DFT results

According to HISS, CdHgS2 [P3m1] has a calculated min. direct gap of 1.546 eV.
According to mBJ, hexagonal silver aluminum oxide (AgAlO2) [#194] (+0.75% uniaxial deformation along [1-100]) has a calculated min. direct gap of 3.663 eV.
According to r2SCAN, rhombohedral HfHgCl6 [#148] has a calculated min. direct gap of 2.554 eV.
According to HSE06, rhombohedral Al5InN4As2 [#146] has a calculated min. direct gap of 2.358 eV.
At the DD-PBE0 level, trigonal InHgKBr6 [#149] shows a calculated min. direct gap of 4.363 eV.
In experiments on AgGaSSe (alloy, I-42d), the band gap is 2.33 eV (nanostructure, UV-vis absorption edge extrapolation). At the GW (G0W0@r2SCAN) level, AgGaSSe [I212121] shows a calculated min. direct gap of 1.886 eV.
At the HSE06 level, cubic Zn3MgSe4 [#215] shows a calculated min. direct gap of 2.601 eV, a directional harmonic mean hole mass ⟨1/m_h*⟩⁻¹ of 0.340 m_0, a G_VRH of 25.08 GPa, an E_VRH of 65.90 GPa, a single-crystal elastic constant C11 of 79.69 GPa and a single-crystal elastic constant C12 of 48.78 GPa.
At the HSE06 level, CuPN2 [I-42d] (+2.25% uniaxial strain along [110], other dimensions held) shows a calculated min. direct gap of 3.715 eV.
In experiments on HfO2 (P21/c), the smallest direct gap is 5.61 eV (monoclinic, powder, 300 K, diffuse reflectance). According to PBE0, monoclinic HfO2 [P21/c] has a calculated min. direct gap of 6.498 eV.
At the HSE06 level, Ca2Sn3O8 [C2/m] (+2% uniaxial strain along [010]) shows a calculated min. direct gap of 4.473 eV.
At the HSE06 level, MgRbCl3 [Pm-3m] shows a calculated min. direct gap of 6.011 eV.
At the optB88-vdW level, Zn2GeSiAs4 [I-4] shows a calculated min. direct gap of 0.237 eV.